Experimentally, Na2O (Fm-3m) has a volume of 14.25 Å³/atom (diffraction). Calculations on Na2O (Fm-3m) with rev-vdW-DF2 yield a volume of 14.2 Å³/atom. Calculations on rock-salt CaSe (Fm-3m) with PET-OMat-S (machine-learned potential) yield a volume of 26.6 Å³/atom. With GFN1-xTB (tight binding), we obtain for tetragonal ordered Si$_{0.5}$Ge$_{0.25}$Sn$_{0.25}$ (P-4m2) (+1% biaxial strain parallel to (001)) a volume of 25.1 Å³/atom. Calculations on tetragonal YGaN$_2$ (P-4m2) (at a pressure of 2.5 GPa) with rSCAN yield a volume of 14.4 Å³/atom. With PBE+SOC, we obtain for cubic ordered Ta$_{0.5}$Nb$_{0.5}$W (F-43m) a volume of 16.9 Å³/atom. With PBEsol, we obtain for trigonal Lu$_2$InN$_3$ (P-3m1) a volume of 12.9 Å³/atom. Experimentally, Bi (R-3m) has a volume of 35.38 Å³/atom (diffraction). Calculations on alpha-Bi with PBEsol yield a volume of 34.4 Å³/atom. Measurements on BaSi (Cmcm) find a volume of 30.97 Å³/atom (diffraction). With r2SCAN, we obtain for orthorhombic BaSi (Cmcm) a volume of 31.6 Å³/atom.